Simulation summary

Formula; Space group; Case; Theory; Remark; Result; experiment
Rb₂AsI₅; I4mm, tetragonal; -; MACE-MPA-0 (machine-learned potential); -; energy of formation -1.01 eV per atom; -
HfSnS4; P3m1; +0.75% biaxial strain in the (0001) plane; rev-vdW-DF2; -; volume 23.2 Å³ per atom; -
full-Heusler SnFeCo₂; -; -; HSE12s; -; net moment 1.70 μB per atom; SnFeCo2 (Fm-3m): saturation moment per atom = 1.295 μB (film, 5 K, magnetometry)
Hf2Mn3Ir; R-3m; -; PBEsol; not the ground state; calculated band gap 0.00 eV; -
LaNiCuZn; R3m; on the lattice of YNiCuZn; r²SCAN; -; "resistivity times mean free path, ρλ (in the basal plane) 9.760 10⁻¹⁶ Ω m²; resistivity times mean free path, ρλ (along c) 20.49 10⁻¹⁶ Ω m²"; -
TiSc₂N₃; P-3m1, trigonal; -; HSE06; -; density of states within about 0.2 eV of the Fermi level 0.173 states/eV per atom; -
AlZr₆N; R-3, rhombohedral; -; PBEsol; -; "lowest optical phonon at the zone centre (negative if imaginary) 81.05 cm⁻¹; resistivity from phonons at 300 K (in the basal plane) 90.65 μΩ cm; resistivity from phonons at 300 K (along c) 77.78 μΩ cm; electron-phonon coupling constant λ 0.539; electrons' mean free path at 300 K 2.090 nm"; -
Cd2Zn5STe6; R3m; -; PET-OMat-S (machine-learned potential); -; volume 30.0 Å³ per atom; -